Computed values

r2SCAN run on silica (P6₂22), [0001] axis strained uniaxially by +2.4% finished: mean atomic volume = 13.7 Å³/atom [experiment: unstrained SiO2 (P6222): volume = 13.23 Å³/atom (diffraction)]
r2SCAN run on VMnInCl₆ (P312) finished: mean atomic volume = 25.1 Å³/atom
PBEsol run on Hf4AuIn3 (I4/mmm) finished: mean atomic volume = 20.1 Å³/atom
r2SCAN run on Rh4As4Te3Se (R3) finished: mean atomic volume = 19.4 Å³/atom
HSE06 run on Co₃Pt₂Mn (C2/m) (remark: doubtful: the cell isn't fully relaxed) finished: mean atomic volume = 14.0 Å³/atom
HSE12s run on GaIr₂Ti (I4/mmm), [001] axis strained uniaxially by -2% finished: mean atomic volume = 14.0 Å³/atom
PET-OMat-S (machine-learned potential) run on AlNb2Mo (Immm) finished: mean atomic volume = 17.1 Å³/atom
HSE06 run on Ni₃Pt₃Co₂ (Pm) finished: mean atomic volume = 13.4 Å³/atom
MACE-MPA-0 (machine-learned potential) run on NiMn₂W (P4/mmm) finished: mean atomic volume = 12.3 Å³/atom
PET-OMat-S+D3(BJ) (machine-learned potential) run on CdHg₄Se₄Te (Imm2) finished: mean atomic volume = 30.5 Å³/atom
r2SCAN run on CuNb₃ (P4/nmm) finished: mean atomic volume = 16.6 Å³/atom
WC run on FeHg (P4/mmm) (remark: not the ground state) finished: mean atomic volume = 16.1 Å³/atom